According to r²SCAN+rVV10, Be2GeSiAs4 (space group No. 82) has a bulk modulus of 82 GPa.

According to r²SCAN+rVV10, CuCdAlS3 (copper cadmium aluminum sulfide) (space group No. 20) has a bulk modulus of 79 GPa.

At the r²SCAN+rVV10 level, In2Bi intermetallic (space group No. 194) shows a bulk modulus of 45 GPa.

At the r²SCAN+rVV10 level, spinel Co2NiS4 shows a bulk modulus of 140 GPa.

At the r2SCAN level, HgAg2GeS4 (space group No. 7) shows a bulk modulus of 57 GPa.

According to r2SCAN, MgMoO4 (magnesium molybdenum oxide) (space group No. 2) (spin polarisation off) has a bulk modulus of 135 GPa.

According to r²SCAN+U, Mn5Fe4O12 (manganese iron oxide) (space group No. 2) has a bulk modulus of 167 GPa.

According to r²SCAN+rVV10, CdHgAsBr (space group No. 51) has a bulk modulus of 27 GPa.

According to r2SCAN, Zn7Cd8PdSi16P32 (space group No. 82) has a bulk modulus of 88 GPa.

At the r2SCAN level, PmCu3 intermetallic (space group No. 194) shows a bulk modulus of 86 GPa.

At the r²SCAN+rVV10 level, KOs2O6 (potassium osmium oxide) (space group No. 2) shows a bulk modulus of 108 GPa. As measured, KOs2O6 (Fd-3m) has a bulk modulus of 154 GPa (295 K, synchrotron powder XRD in a diamond anvil cell to 32.5 GPa).

At the r²SCAN+rVV10 level, TaFeP (space group Pnma) shows a bulk modulus of 291 GPa.

According to r2SCAN, MnFe3In2 intermetallic (space group No. 65) has a bulk modulus of 105 GPa.

At the r²SCAN+U level, betaII-MnLi2SiO4 shows a bulk modulus of 95 GPa.

At the r2SCAN level, ScPdIn2 (space group I4/mmm) shows a bulk modulus of 84 GPa.

At the r2SCAN level, Th3P2Te (space group No. 164) shows a bulk modulus of 97 GPa.

At the r²SCAN+rVV10 level, orthorhombic YLaO3 shows a bulk modulus of 148 GPa.

According to r²SCAN+rVV10, Y5W2O12 (yttrium tungsten oxide) (space group No. 12) has a bulk modulus of 177 GPa.

According to r2SCAN, brown phase CuNd2BaO5 has a bulk modulus of 134 GPa.

At the r2SCAN level, orthorhombic CaF2 shows a bulk modulus of 85 GPa. Measurements on it find a bulk modulus of 74.5 GPa (PbCl2 type).

According to r²SCAN+rVV10, HgGeSe (space group No. 44) has a bulk modulus of 49 GPa.

According to r2SCAN, MgPd8H6 (magnesium palladium hydride) (space group No. 2) has a bulk modulus of 138 GPa.

At the r2SCAN level, Ti2C (space group Fd-3m) shows a bulk modulus of 148 GPa.

According to r2SCAN, Y2NiIn8 intermetallic (space group No. 123) has a bulk modulus of 68 GPa.

At the r²SCAN+rVV10 level, Zn2HgSe2S (space group No. 36) shows a bulk modulus of 66 GPa.

According to r2SCAN, La2NiGaSi2 (space group Imm2) has a bulk modulus of 89 GPa.

According to r2SCAN, HfLi2TeO6 (space group No. 146) has a bulk modulus of 139 GPa.

According to r2SCAN, Zr5NiSn3 intermetallic (space group No. 193) has a bulk modulus of 117 GPa.

At the r²SCAN+rVV10 level, PdInSb (palladium indium antimonide) (space group No. 216) shows a bulk modulus of 96 GPa.

At the r2SCAN level, cubic SnCa2 shows a bulk modulus of 33 GPa.

At the r2SCAN level, MoGdO4Cl (space group No. 12) shows a bulk modulus of 75 GPa.

At the r2SCAN level, NaBa3IrO6 (sodium barium iridium oxide) (space group No. 167) shows a bulk modulus of 94 GPa.